Simulation summary

Within r2SCAN meta-GGA, AuNi<sub>4</sub>Sc (space group F-43m, No. 216) is found to have a V/N of 12.9 Å³ per atom.
Within DFT (PBE), MoWC<sub>2</sub> (space group P6<sub>3</sub>/mmc, No. 194) is found to have a V/N of 10.5 Å³ per atom.
W<sub>7</sub>Fe<sub>3</sub>N<sub>12</sub> (space group C2/m, No. 12) was studied in DFT (PBEsol), where its V/N equals 10.0 Å³ per atom.
SrCuBS3 (space group C2/m) was studied in r2SCAN meta-GGA, where its V/N equals 21.3 Å³ per atom.
Within r²SCAN+rVV10, AlAuO<sub>3</sub> (space group C2/m, No. 12) is found to have a V/N of 12.2 Å³ per atom.
Within DFT (PBE), ScZr2Ni4Al2Si2 (space group Immm) is found to have a V/N of 15.0 Å³ per atom.
Within r²SCAN+rVV10, MnF<sub>4</sub> (space group Fdd2, No. 43) is found to have a V/N of 11.0 Å³ per atom.
Co3Ni (space group Pm-3m) was studied in DFT (PBE), where its V/N equals 10.9 Å³ per atom.
Within r2SCAN meta-GGA, NiHfP (space group P6<sub>3</sub>/mmc, No. 194) is found to have a V/N of 14.3 Å³ per atom.
Within r2SCAN meta-GGA, MnTiO(PO4) (space group C2/c) is found to have a V/N of 11.6 Å³ per atom.
Within r²SCAN+U, U<sub>2</sub>Sr<sub>2</sub>O<sub>7</sub> (space group Pm, No. 6) is found to have a V/N of 15.9 Å³ per atom.
Within r²SCAN+U+rVV10, MnNbI4Cl2 (space group C2) is found to have a V/N of 33.5 Å³ per atom.
Within r2SCAN meta-GGA, GaCoMn<sub>2</sub> (space group Ama2, No. 40) is found to have a V/N of 13.2 Å³ per atom.
ScUO4 (space group I4/mcm) was studied in r2SCAN meta-GGA, where its V/N equals 11.8 Å³ per atom.
AlGaN<sub>2</sub> (space group P3m1, No. 156) was studied in DFT (PBE), where its V/N equals 11.2 Å³ per atom.
Within r2SCAN meta-GGA, V<sub>2</sub>MnO<sub>6</sub> (space group I4/mmm, No. 139) is found to have a V/N of 28.0 Å³ per atom. As measured, V2MnO6 (C2/m) has a volume of 11.39 Å³/atom (diffraction).
Ba2CdAs2 (space group Ibam) was studied in r²SCAN+rVV10, where its V/N equals 32.3 Å³ per atom. As measured, Ba2CdAs2 (Cmc21) has a volume of 32.18 Å³/atom (150 K, diffraction).
MoN (space group Pm-3m, No. 221) was studied in r2SCAN meta-GGA, where its V/N equals 11.4 Å³ per atom. In the lab, MoN (P63mc) shows a volume of 10.01 Å³/atom (diffraction).
Within r2SCAN meta-GGA, MoP<sub>5</sub> (space group P2<sub>1</sub>/m, No. 11) is found to have a V/N of 17.8 Å³ per atom.
Cr<sub>3</sub>Lu<sub>2</sub>O<sub>12</sub> (space group I-4, No. 82) (no spin) was studied in r²SCAN+U, where its V/N equals 23.7 Å³ per atom.
Within r2SCAN meta-GGA, TaGaBa<sub>2</sub>O<sub>6</sub> (space group Cmcm, No. 63) is found to have a V/N of 13.2 Å³ per atom.
Cr<sub>5</sub>LiSe<sub>8</sub> (space group C2/m, No. 12) was studied in r2SCAN meta-GGA, where its V/N equals 20.1 Å³ per atom.
Within DFT (PBE), ZrHfI<sub>4</sub> (space group P2/m, No. 10) is found to have a V/N of 35.2 Å³ per atom.
Within r²SCAN+D3, ZrSrTeSe<sub>2</sub> (space group Pnma, No. 62) is found to have a V/N of 27.8 Å³ per atom.
Within r2SCAN meta-GGA, wurtzite-derived TiZnN<sub>2</sub> is found to have a V/N of 12.0 Å³ per atom.
Os<sub>2</sub>Co<sub>3</sub>Si (space group P6<sub>3</sub>/mmc, No. 194) was studied in r2SCAN meta-GGA, where its V/N equals 11.6 Å³ per atom.
Within r2SCAN meta-GGA, Zn<sub>4</sub>Pd<sub>5</sub>Sr<sub>3</sub> (space group C2/m, No. 12) is found to have a V/N of 19.2 Å³ per atom.
Within DFT (PBE), HfCu<sub>2</sub>S<sub>3</sub> (space group P31m, No. 157) is found to have a V/N of 18.2 Å³ per atom.
Within rev-vdW-DF2, LiHCl<sub>2</sub> (space group P6<sub>3</sub>/mmc, No. 194) is found to have a V/N of 19.3 Å³ per atom.
Ga<sub>2</sub>Co<sub>6</sub>Se<sub>7</sub>S<sub>2</sub> (space group Cm, No. 8) was studied in r2SCAN meta-GGA, where its V/N equals 21.4 Å³ per atom.
Within r2SCAN meta-GGA, Mn<sub>4</sub>Sb<sub>3</sub>As (space group P6<sub>3</sub>/mmc, No. 194) is found to have a V/N of 20.7 Å³ per atom.
LuPbNaF<sub>6</sub> (space group P-62c, No. 190) was studied in PBE0, where its V/N equals 13.1 Å³ per atom.